DFT results

rhombohedral In2S3 (indium sulphide) (space group R3m) by HSE06 hybrid DFT -> computed least direct gap 2.11 eV [measured: In2S3 (β, I41/amd): smallest direct gap = 2.03 eV (300 K, optical)]
monoclinic Gd2O3 (gadolinium(III) oxide) (space group C2/m) by HSE06 hybrid DFT -> computed least direct gap 5.53 eV, computed band gap with spin-orbit coupling 5.40 eV [measured: Gd2O3 (bixbyite, Ia-3): band gap = 5.3 eV]
Pb2ScSbO6 (space group R3) by revTPSS -> computed least direct gap 3.12 eV
trirutile magnesium bismuthate by HSE06 hybrid DFT -> computed least direct gap 1.09 eV [measured: band gap = 1.66 eV (trirutile, powder, UV-Vis diffuse reflectance)]
orthorhombic CuHfInS3 (space group Cmcm) by HSE06 hybrid DFT -> computed least direct gap 1.50 eV
rhombohedral HgSSeZn (space group R3m) by HSE06+D3 -> computed least direct gap 1.28 eV, density 6.66 g/cm³, energy above competing phases 67 meV/atom
La3CuAs2Te2 (space group Fdd2) by HSE06 hybrid DFT -> computed least direct gap 0.92 eV
orthorhombic Cs2CuSiTe4Tl (space group P212121) by HSE06 hybrid DFT -> computed least direct gap 1.90 eV, computed band gap with spin-orbit coupling 1.59 eV, density 5.06 g/cm³, energy above competing phases 11 meV/atom
monoclinic GeK6O8S (space group P21) by HSE06 hybrid DFT -> computed least direct gap 4.67 eV, density 2.72 g/cm³, energy above competing phases 11 meV/atom
hexagonal TlBiTe2 (thallium bismuth telluride) (space group P63/mmc) by HSE06 hybrid DFT -> computed least direct gap 0.95 eV
triclinic (PH4)Cl·3HF (space group P1) by HSE06 hybrid DFT -> computed least direct gap 7.35 eV
orthorhombic Ba2CdSe3 (space group Pnma) by HSE06 hybrid DFT -> computed least direct gap 2.59 eV